Computed values

Task: estimate the HSE06 result for Ti2Sn2TeS3Se4 [P1].
Answer: calculated VBM–CBM gap 1.23 eV

Task: estimate the DD-r²SCANH result for Al₃P₂Sb [Imm2].
Answer: calculated VBM–CBM gap 1.44 eV

Q: What does LDA give for SrCa₂Au [P4mm]?
A: The calculated VBM–CBM gap is 0.00 eV.

Experiment gives Tl2S (R-3) a band gap of 1.0 eV (approximate).
Task: estimate the HSE06 result for thallium(I) sulfide (Tl₂S) [P3̄m1].
Answer: calculated VBM–CBM gap 0.47 eV

Q: What does optPBE-vdW give for MgHfPtZn [F4̄3m] (pressurized to 10 GPa)?
A: The calculated VBM–CBM gap is 0.00 eV.

Task: estimate the HSE06 result for Ta₄ZrNbW₂Co₄ [Amm2] (biaxially strained by +0.75% in the (001) plane).
Answer: calculated VBM–CBM gap 0.00 eV

As measured, unstrained MoAs2 (C2/m) has a band gap of 0 eV (a metal, no gap).
Task: estimate the r²SCAN result for MoAs2 [C2/m] (+3% uniaxial strain along [001]).
Answer: calculated VBM–CBM gap 0.00 eV

Q: What does PBEsol give for WHfNbO₆ [P1]?
A: The calculated VBM–CBM gap is 0.00 eV.

Task: estimate the HSE06+D3(BJ) result for HfPt₂Se₅Te [P3m1].
Answer: calculated VBM–CBM gap 0.32 eV

Q: What does rSCAN give for ordered NbW₀.₅Mo₀.₅ [Fm3̄m]?
A: The calculated VBM–CBM gap is 0.00 eV.

Q: What does r²SCAN+D3(BJ) give for anticotunnite lithium sulfide?
A: The calculated VBM–CBM gap is 4.48 eV.

Task: estimate the PBEsol result for Sc₂Au₂C [R3̄m].
Answer: calculated VBM–CBM gap 0.00 eV

Q: What does HSE06 give for Y₂SiSe [R3̄m]?
A: The calculated VBM–CBM gap is 0.00 eV.

Q: What does HSE06 give for zinc hexafluorotitanate (ZnTiF₆) [Fm3̄m]?
A: The calculated VBM–CBM gap is 6.86 eV.

In the lab, unstrained AsSe (amorphous) shows an optical gap of 1.55 eV (298 K, photon energy where absorption coefficient is about 8 cm-1, optical transmission).
Task: estimate the LDA result for arsenic monoselenide (AsSe) [C2/m] (lattice fixed to that of AuSe) (remark: doubtful: it relaxed to a cell whose proportions differ from the given one's by over 8%).
Answer: calculated VBM–CBM gap 0.00 eV

Q: What does AK13 give for Ga₄AlP₂As₃ [R3m]?
A: The calculated VBM–CBM gap is 1.86 eV.

In the lab, SrAl2O4 (P21) shows a band gap of 6.5 eV.
Task: estimate the TASK result for SrAl2O4 [P21/m].
Answer: calculated VBM–CBM gap 6.89 eV

When MgZn2O3 (alloy, P63mc) is measured, the band gap is 3.99 eV (film, optical transmission).
Task: estimate the r²SCAN result for MgZn2O3 [Immm].
Answer: calculated VBM–CBM gap 2.37 eV

Q: What does r²SCAN give for MgHgS2 [P-4m2]?
A: The calculated VBM–CBM gap is 1.51 eV.

Q: What does PBEsol give for Ba₄Zn₂Sb₃P [Cm] (lattice fixed to that of Ba₄Zn₂As₃P)?
A: The calculated VBM–CBM gap is 0.16 eV.

Task: estimate the BEEF-vdW result for Fr2Ag3Au3S4 [P-1].
Answer: calculated VBM–CBM gap 2.24 eV

Q: What does HSE06 give for Mo₂Si [I4/mcm] (+5.4% shear deformation between [100] and [001])?
A: The calculated VBM–CBM gap is 0.00 eV.

Q: What does LDA give for Ca₂MgY₃Te₃Se₃ [Cm]?
A: The calculated VBM–CBM gap is 0.00 eV.

Q: What does PBEsol+SOC give for Mg₄Mn₄Si₃Ge [I4mm] (uniaxial [110] strain of +1.5%) (remark: not the ground state)?
A: The calculated VBM–CBM gap is 0.00 eV.

Task: estimate the DD-RSH-CAM result for ordered In₀.₂₅Al₀.₇₅As [I4̄2m] (lattice fixed to that of InAl₃P₄).
Answer: calculated VBM–CBM gap 2.05 eV

Q: What does evGW0@r²SCAN give for YAuSe₂ [R3̄m] (lattice fixed to that of YAuS₂)?
A: The calculated VBM–CBM gap is 2.43 eV.

Task: estimate the HSEsol+SOC result for WPt₂Ni [Pmmm].
Answer: calculated VBM–CBM gap 0.00 eV

Q: What does MS-PBEl give for Hf₄ZnC₂S [P6̄m2] (lattice fixed to that of Hf₄ZnN₂S)?
A: The calculated VBM–CBM gap is 0.00 eV.

Task: estimate the HSE06 result for Mg₃Zn₃GeO₈ [C2/m].
Answer: calculated VBM–CBM gap 4.00 eV

Q: What does r²SCAN0 give for ordered Sn₀.₅Ge₀.₅ [P3m1]?
A: The calculated VBM–CBM gap is 0.58 eV.

Q: What does HSE06 give for ordered Ge₀.₂₅Si₀.₇₅ [R3̄] (uniaxial [0001] strain of -0.5%) (remark: doubtful)?
A: The calculated VBM–CBM gap is 0.39 eV.

Q: What does MS-B86bl give for Os₃As₂ [P3̄m1] (+4.5% shear deformation between [0001] and [112̄0])?
A: The calculated VBM–CBM gap is 0.00 eV.